DFT results

formula, space group, theory, remark, static relative permittivity, observed
scheelite-type NaIO4, -, PBE0, -, 8.4, "static permittivity 6.3 (scheelite structure, polycrystal, 298 K)"
rock-salt BaSe, Fm-3m, B3LYP, -, 13.1, static permittivity 10.7
CdSb, Pbca, r2SCAN+rVV10, -, 29.1, static permittivity 16.4
2H-SnS2, -, RPBE, it relaxed far from the starting structure, 10.9, "static permittivity 17.8 (in the basal plane, infrared reflectivity)"
columbite Nb2MnO6, -, LDA, -, 29.5, "static permittivity 22.4 (ceramic, microwave frequency)"
Ti2Nd2O7, P2_1, r2SCANh, -, 35.3, "static permittivity 36 (ceramic, microwave)"
NiO, Fm-3m, PBE0, -, 12.2, "static permittivity 12 (298 K, above 100 kHz)"
C, Fd-3m, PBEsol, -, 5.9, "static permittivity 5.5 (diamond, 298 K)"
BaCuB2O5, C2, PBE, -, 9.8, "static permittivity 7.3 (ceramic, microwave frequency)"
tetragonal scheelite VBiO4, I4_1/a, revPBE+D3, -, 54.5, "VBiO4 (C2/c): static permittivity 68 (ceramic, microwave frequency)"
t-ZrO2, -, r2SCANh, -, 49.9, "static permittivity 26 (tetragonal, ceramic, 298 K, at 100 kHz)"
Nb3LiO8, P2_1/c, PBE0, -, 34.8, static permittivity 34
VKO3, Pbcm, r2SCANh, -, 12.0, "static permittivity 9.5 (single crystal, along Z)"
ZnBa2Si2O7, C2/c, HSE06+D3, -, 8.8, "static permittivity 8.09 (polycrystal, microwave measurement at 12.5 GHz)"
zinc-blende ZnSe, F-43m, PBE, -, 10.8, static permittivity 9.2 (zincblende)
double perovskite TaYSr2O6, -, r2SCAN+D3, -, 25.3, "Sr(Y0.5Ta0.5)O3 (alloy, perovskite): static permittivity 28 (ceramic, microwave frequency)"
BeAlSiO4(OH), P21/c, BLYP, -, 7.1, "static permittivity 6.64 (a mean over directions, by parallel-plate capacitance, on a single crystal)"
NdPO4, P21/c, revPBE, -, 13.0, "static permittivity 10.3 (ceramic, microwave frequency)"
CrK2O4, Pnma, r2SCAN+D3, -, 6.7, static permittivity 7.3 (293 K)
beta-CdP2, P4_32_12, revPBE, -, 12.0, -
monoclinic double perovskite NbInSr2O6, -, PBEsol, -, 26.1, "NbInSr2O6 (phase not stated): static permittivity 26 (ceramic, microwave frequency)"
montebrasite (LiAlPO5H), -, HSE06+D3, -, 6.8, -
rock-salt BaO, Fm-3m, LDA, -, 95.0, static permittivity 34 (298 K)
cubic spinel Cr2CdO4, -, revPBE+D3, -, 11.8, -
zincospiroffite (Zn2Te3O8), -, BLYP, it relaxed far from the starting structure, 13.6, "static permittivity 16.2 (polycrystal, microwave measurement)"
Ta2MgBa3O9, P-3m1, r²SCAN, -, 28.0, "static permittivity 25 (complex perovskite, ceramic, microwave frequency)"
scheelite-type WPbO4, -, PBEsol, -, 22.8, "static permittivity 21.4 (ceramic, microwave frequency)"
NbTbBa2O6, I4/m, r2SCAN0, -, 38.1, "Ba(Tb0.5Nb0.5)O3 (alloy): static permittivity 39 (ceramic, microwave frequency)"
MgBaF4, Cmc2_1, PBE, -, 12.7, MgBaF4 (Cmc21): static permittivity 10 (film)
ferroelectric LiNbO3, R3c, PBE0, -, 34.3, "static permittivity 28 (single crystal, 298 K, component along modulating field)"
rutile ZnF2, P42/mnm, r2SCAN+D4, -, 7.5, -
PbF2, Fm-3m, HSE06, -, 40.8, "static permittivity 29 (fluorite, single crystal, 298 K)"